DFT results

We ran DFT (r2SCAN) on AcGaO3 (Pm-3m) and found that its volume is 12.3 Å³/atom.
We ran DFT (r2SCAN) on Bi2RhY6 (P-62m, No. 189) (spin polarization neglected) and found that its volume is 28.3 Å³/atom.
Experiment gives SiC (R3m) a volume of 10.37 Å³/atom (24-layer polytype, diffraction). When 24R-silicon carbide is calculated with DFT (r2SCAN), the volume is 10.3 Å³/atom.
We ran r²SCAN+rVV10 on HgI2O2Pb2 (C2/m, No. 12) and found that its volume is 25.6 Å³/atom.